DFT results

Task: estimate the PET-MAD-S 1.6 (machine-learned potential) result for Ni6MgAlC2 in P4/mmm (at 5 GPa).
Answer: volume 10.4 Å³ per atom

Q: What does LAK give for TaNbRu6 in P4/mmm (+0.8% biaxial strain in the (001) plane)?
A: The theoretical band gap is 0.00 eV.

Q: What does PBE give for orthorhombic Zn3Pt3Si2 in Pmmm, no. 47 (at 12 GPa)?
A: The density of states within about 0.2 eV of the Fermi level is 0.268 states/eV per atom.

Task: estimate the LDA result for PbHgSTe in Pmm2.
Answer: lowest optical phonon at the zone centre (negative if imaginary) 36.02 cm⁻¹

Task: estimate the PBE result for ZrWSi in P3m1.
Answer: formation energy 0.04 eV per atom

Q: What does MS2 give for rock salt hafnium nitride?
A: The volume is 11.5 Å³ per atom.
As measured, it has a volume of 11.53 Å³/atom (diffraction).

Task: estimate the PET-OMat-S (machine-learned potential) result for hexagonal ScCo3P2 in P6/mmm, no. 191 (remark: without LO-TO splitting).
Answer: highest zone-center phonon 416 cm⁻¹

Task: estimate the SevenNet-0 (machine-learned potential) result for hexagonal W2TaN3 in P-6m2, no. 187.
Answer: shear modulus (Hill average) 93.91 GPa, Young's modulus (Hill average) 259.7 GPa, elastic constant C11 511.1 GPa, elastic constant C12 329.3 GPa, elastic constant C13 203.4 GPa and elastic constant C33 848.2 GPa

Q: What does optB86b-vdW give for cubic ZrNbN2 in Fd-3m, no. 227 (remark: doubtful: it includes the strain energy of another functional's geometry)?
A: The formation energy is -1.56 eV per atom.

Task: estimate the GFN1-xTB (tight binding) result for NbWMo2S8 in P-6m2 (remark: doubtful: it relaxed to a cell whose proportions differ from the given one's by over 8%).
Answer: theoretical band gap 0.00 eV

Q: What does HSE06 give for a 2D form of Sc2BiSbSe4Te2 (-1% biaxial strain in its plane)?
A: The theoretical smallest direct gap is 1.908 eV.

Q: What does MACE-MPA-0 (machine-learned potential) give for tetragonal CaAl2HfO6 in I-42m, no. 121?
A: The formation energy is -3.19 eV per atom.

Task: estimate the PBE result for L12 TiCo3 (at 16 GPa).
Answer: density of states within about 0.2 eV of the Fermi level 1.156 states/eV per atom and mean Fermi velocity 2.599 10⁵ m/s

Task: estimate the PET-OMat-S+D3(BJ) (machine-learned potential) result for monoclinic AsSb3Se2Te4 in Pm, no. 6.
Answer: formation energy -0.12 eV per atom

Task: estimate the PBEsol result for tetragonal Mn3Rh3Sn2 in P4mm, no. 99.
Answer: density 10.10 g/cm³, mean distance to the nearest neighbour 2.653 Å, lattice constant a 3.970 Å, lattice constant c 7.417 Å and mean distance from the Rh site to its 12 nearest neighbours 2.762 Å

Q: What does PBEsol give for D019 Ti3Sn in P63/mmc?
A: The lattice constant a is 5.836 Å, the lattice constant c is 4.697 Å, the density is 6.288 g/cm³, the mean distance to the nearest neighbour is 2.880 Å, the shortest distance from Sn to its first shell of neighbours is 2.906 Å and the longest distance from Sn to its first shell of neighbours is 2.918 Å.
Experimentally, Ti3Sn (P63/mmc) has a = 5.921, c = 4.762 Å (D0_19) and a density of 6 g/cm³.

Q: What does PET-OMAD-S (machine-learned potential) give for rhombohedral zinc metastannate in R3c, no. 161?
A: The volume is 11.3 Å³ per atom.

Q: What does PBEsol give for TaVC2 in P4/mmm?
A: The elastic constant C13 is 122.2 GPa, the elastic constant C33 is 732.1 GPa, the elastic constant C44 is 185.7 GPa, the Poisson's ratio (Hill average) is 0.220, the longitudinal speed of sound in a polycrystal is 7.699 km/s and the transverse speed of sound in a polycrystal is 4.613 km/s.

Task: estimate the AM05 result for NiAs-type SnCu in P63/mmc.
Answer: theoretical band gap 0.00 eV

Q: What does LAK give for a 2D form of Al6Se5S (+1% biaxial strain in its plane)?
A: The electron affinity is 3.57 eV.

Q: What does PET-MAD-S 1.6 (machine-learned potential) give for monoclinic LiScN2F2 in P21/c, no. 14?
A: The bulk modulus is 57 GPa.

Task: estimate the PBEsol result for Pb2SSe in P4/mmm (+1% uniaxial strain along [001]).
Answer: energy relative to the unstrained cell 1.038 meV/atom and uniaxial stress, positive in tension 1.310 GPa

Task: estimate the GW (G0W0@PBEsol) result for Y2InN3 in P-3m1 (on the lattice of Sc2InN3).
Answer: theoretical smallest direct gap 2.411 eV

Task: estimate the PBE+D3(BJ) result for orthorhombic Sn5CdO6 in Pmm2, no. 25 (-1% biaxial strain in the (001) plane).
Answer: lattice constant a 3.817 Å, lattice constant b 11.29 Å, lattice constant c 4.693 Å, density 6.586 g/cm³, mean distance to the nearest neighbour 2.184 Å and shortest distance from Cd to its first shell of neighbours 2.249 Å